Calculated properties

Compound  Symmetry  Case  Method  Remark  Result  measured
Pb₃Zn₃S₂Te₄  P4mm  lattice parameters set to Pb₃Cd₃S₂Te₄ values  vdW-DF2  -  D(E) averaged from about 0.4 eV below to about 0.4 eV above EF 0.362 states/eV per atom  -
Pb₃HgS₂Se₂  R3m  -  SevenNet-0 (machine-learned potential)  -  formation energy from the elements -0.36 eV atom⁻¹  -
Lu₃CuO₆  P-1  -3% uniaxial strain parallel to [010]  r2SCAN  -  conduction-band effective mass 1.63 m₀  -
SrLiAs  P6₃/mmc  -  vdW-DF-C09  -  conduction-band effective mass 0.37 m₀  -
Sr2AgZn2Sb3  P63/mmc  at 0.5 GPa  PBEsol  -  C44 10.86 GPa; ν_VRH 0.334; longitudinal wave velocity of the polycrystalline aggregate 3.531 km/s; shear sound speed (polycrystalline) 1.762 km/s; θD^el 196.7 K  -
Ba₄HgPb₂  R-3m  -  LDA  -  atomic volume 39.0 Å³ per atom  -
CsFeF₆  R-3m  -  r2SCAN  -  atomic volume 17.0 Å³ per atom  -
stannite copper manganese tin sulfide  -  -1% uniaxial strain parallel to [001]  PBEsol  -  net magnetization 0.60 μB/atom  unstrained Cu2MnSnS4 (I-42m): saturation moment per atom 0.5875 μB (in a saturating field, 1.4 K, vibrating-sample magnetometry)
CrRuIr₂  P4/mmm  lattice parameters set to NbRuIr₂ values  LDA  -  net magnetization 0.21 μB/atom  -
trifluorophosphine  P6₃  -  HSE06+BSE  -  Eb (lowest direct exciton) 2.777 eV; first bright exciton energy EX 4.755 eV; n at 589 nm including e–h interaction 1.542  -
copper zinc tin sulfide  Fmm2  -  PBE0-1/3  -  calculated band gap Eg 2.49 eV  -
La5Se4S  I4/mmm  -  HSE06  -  D(E) averaged from about 0.2 eV below to about 0.2 eV above EF 0.493 states/eV per atom  -
BaPdS₂  Cmcm  ε_biax = -2% in the (001) plane  optB88-vdW  -  strain-induced change in total energy 7.447 meV atom⁻¹; half-trace of the in-plane stress tensor (compression negative) -2.366 GPa  -
MgCdS2  P4/mmm  -  HSE06  -  atomic volume 19.1 Å³ per atom  -
C₆H₂Cl₂O₄  P2₁/c  at p = 3 GPa  PET-OMat-S+D3(BJ) (machine-learned potential)  -  min. optical phonon freq. at Γ (imag. as negative) 78.88 cm⁻¹  -
C₂₀H₈I₂Mn₂O₈S₂  P-1  -  rVV10  -  atomic volume 13.7 Å³ per atom  -
WPdNi6  P4/mmm  -  HSE06  -  D(E) averaged from about 0.2 eV below to about 0.2 eV above EF 0.317 states/eV per atom  -
Li2InBiBr6  R-3  -  MACE-MPA-0 (machine-learned potential)  -  GH 6.37 GPa; VRH-averaged elastic modulus E 16.56 GPa; ν_VRH 0.300; longitudinal wave velocity of the polycrystalline aggregate 2.379 km/s; shear sound speed (polycrystalline) 1.272 km/s; θD^el 130.0 K  -
PbZn7O8  P3m1  +3% biaxial strain in the (0001) plane  HSE06  -  calculated smallest direct gap 3.211 eV  -
ordered ZrSe₁.₂Te₀.₈  P-3m1  -  rVV10  -  C33 43.53 GPa; C44 11.84 GPa; ν_VRH 0.242  -
BaSeBr  Immm  lattice parameters set to BaSBr values  PBEsol  -  θD^el 117.9 K  -
SnGeSTe  Pm  +1.5% uniaxial strain parallel to [010]  r2SCAN+rVV10  -  lattice parameter a 4.638 angstrom; b-axis length 4.085 angstrom; lattice constant c 11.24 angstrom; density 5.473 g/cc; mean nearest-neighbour distance 2.633 angstrom; shortest center-to-vertex distance in the Te coordination polyhedron 2.739 angstrom  -
SrZn5P4  P-3m1  -  TPSS  -  D(E) averaged from about 0.2 eV below to about 0.2 eV above EF 0.097 states/eV per atom  -
palladium ditelluride  P-3m1  -  HSE06  -  atomic volume 24.4 Å³ per atom  volume 23.90 Å³/atom (113 K, diffraction)
Co3PtCu  R3m  at 2.5 GPa  PBEsol  -  atomic volume 11.7 Å³ per atom  -
CoPdCu  Imm2  -  MACE-MPA-0 (machine-learned potential)  -  compression modulus 153 GPa  -
wurtzite cadmium selenide  -  +2.4% axial strain along [1-100] at fixed cross-section  optB88-vdW  -  conduction-band effective mass 0.04 m₀  unstrained CdSe (P63mc): electron mass 0.13 m_e (mean value)
AgSnGaF₆  P3  ε_biax = +0.75% in the (0001) plane  r2SCAN+rVV10  -  strain-induced change in total energy 0.299 meV atom⁻¹; half-trace of the in-plane stress tensor (compression negative) 0.895 GPa  -
SrMgZn2In2  P-3m1  -  PET-OMat-S (machine-learned potential)  without LO-TO splitting  ω_max(Γ) 165 cm⁻¹  -
Sc₄PdNi₃  R-3m  -  r2SCAN  -  atomic volume 16.2 Å³ per atom  -
Sn₂AsTeSe₃  C2  lattice parameters set to Sn₂SbTeSe₃ values  r2SCAN  -  mean nearest-neighbour distance 2.731 angstrom; average distance from the As site to its 6 nearest neighbors 2.896 angstrom  -
Co7Cu  Fm-3m  -  PBEsol  -  D(E) averaged from about 0.2 eV below to about 0.2 eV above EF 1.139 states/eV per atom; spin polarization near EF -73.90 %; GH 107.3 GPa; VRH-averaged elastic modulus E 279.2 GPa; C11 315.3 GPa; C12 193.1 GPa  -